Simulation summary

Crystal  Theory  Computed band gap [eV]  expt.
chalcostibite-type CuSbSe2  HSE06+D3  1.2  optical gap = 1.04 eV (taken as an indirect gap, at an unstated temperature, by diffuse reflectance, on a powder)